First-principles data

| crystal | space group | system | theory | remark | result | expt. |
|---|---|---|---|---|---|---|
| ordered Hf<sub>0.25</sub>Ti<sub>0.75</sub>Se<sub>2</sub> | No. 115 | under 1 GPa | DFT (r2SCAN) | doubtful: the gap is so narrow that the bands may be crossed or inverted | calculated smallest valence-to-conduction band gap at the same k-point 0.105 eV | - |
| Ti2Nb3CrN6 | P3m1 | +2% uniaxial strain along [11-20] | DFT (PBEsol) | - | volume 9.8 A^3/atom | - |
| SnTi<sub>2</sub>Pb<sub>3</sub>O<sub>9</sub> | No. 123 | under 3 GPa | hybrid DFT (HSE06) | - | calculated smallest valence-to-conduction band gap at the same k-point 2.937 eV | - |
| Cu<sub>5</sub>AgCl<sub>6</sub> | No. 156 | - | DFT-LDA | - | reciprocal of the direction-averaged inverse hole effective mass 0.875 m0; shear modulus (VRH average) 10.33 GPa; Young's modulus E in the Hill approximation 29.47 GPa; C11 74.28 GPa; C12 56.64 GPa | - |
| GeSiCSn | No. 156 | - | DFT-LDA | - | DOS within ~0.2 eV of E<sub>F</sub> 0.184 states/eV per atom | - |
| aluminium antimonide | - | uniaxial strain ∥ [001]: -1.5% | DFT (r2SCAN) | - | direction-averaged optical dielectric constant 10.12 | unstrained AlSb (cubic, F-43m): electronic permittivity 10 |
| aluminum orthoniobate | No. 113 | - | GLLB-SC | - | calculated smallest valence-to-conduction band gap at the same k-point 5.268 eV | - |
| NiPtSi | No. 216 | - | AM05 | - | volume 14.2 A^3/atom | - |
| NiVSi | No. 216 | - | DFT (PBE) | - | DOS within ~0.2 eV of E<sub>F</sub> 1.302 states/eV per atom; average v<sub>F</sub> 1.438 10⁵ m/s; spin polarization near the Fermi level 80.12 %; largest atomic spin magnetic moment 0.713 μ_B | - |
| NbAs | I41md | - | WC | - | volume 17.2 A^3/atom | volume 17.39 Å³/atom (diffraction) |
| calcite-type cobaltous carbonate | - | - | LAK | - | calculated smallest valence-to-conduction band gap at the same k-point 1.831 eV | - |
| Hf<sub>7</sub>NbSi<sub>8</sub> | No. 47 | - | PET-OMAD-S (machine-learned potential) | without LO-TO splitting | maximum zone-center phonon frequency (no LO-TO splitting) 348 cm^-1 | - |
| Al<sub>5</sub>GaN<sub>6</sub> | No. 156 | - | mBJ | - | calculated bandgap energy 4.24 eV | - |
| L21 AlFe<sub>2</sub>Nb | - | biaxial ε<sub>∥</sub> = -1.5%, (001) plane | DFT (PBE) | - | lowest zone-centre optic mode frequency (negative when imaginary) 232.2 cm^-1 | - |
| B2NP | R3m | - | DFT (PBE) | doubtful: the gap is so narrow that the bands may be inverted | reciprocal of the direction-averaged inverse hole effective mass 0.299 m0 | - |
| In5As4Sb | I-4m2 | +0.75% shear strain between [100] and [001] | hybrid DFT (HSE06) | - | calculated smallest valence-to-conduction band gap at the same k-point 0.293 eV | - |
| Hf4VC5 | I4/mmm | - | MACE-MPA-0 (machine-learned potential) | - | C44 154.8 GPa; Poisson's ratio ν<sub>H</sub> in the Hill approximation 0.221; longitudinal acoustic velocity (polycrystalline average) 6.677 km s⁻¹; transverse acoustic velocity v<sub>T</sub> in polycrystalline form 3.994 km s⁻¹; θ<sub>D</sub> from elastic constants 575.3 K | - |
| AsCu<sub>3</sub> | No. 221 | - | r2SCAN+SOC | doubtful | DOS at E<sub>F</sub> 0.282 states/eV per atom; average v<sub>F</sub> 9.448 10⁵ m/s | - |
| VTaP<sub>2</sub> | No. 123 | - | DFT (r2SCAN) | not the ground state; doubtful | volume 15.9 A^3/atom | - |
| cubic perovskite TaSrO<sub>3</sub> | No. 221 | - | DFT (PBEsol) | - | volume 13.0 A^3/atom | - |
| PtHfTe<sub>4</sub> | No. 10 | - | vdW-DF-cx | - | DOS within ~0.2 eV of E<sub>F</sub> 0.376 states/eV per atom | - |
| ordered CuIn<sub>0.5</sub>Al<sub>0.5</sub>O<sub>2</sub> | No. 12 | - | DFT (PBEsol) | doubtful | reciprocal of the direction-averaged inverse hole effective mass 3.024 m0 | - |
| SbBO<sub>3</sub> | No. 11 | - | MACE-MPA-0 (machine-learned potential) | without LO-TO splitting | maximum zone-center phonon frequency (no LO-TO splitting) 1147 cm^-1 | - |
| Ca2SO | P4/mmm | - | HSE06@PBE | - | calculated bandgap energy 3.95 eV | - |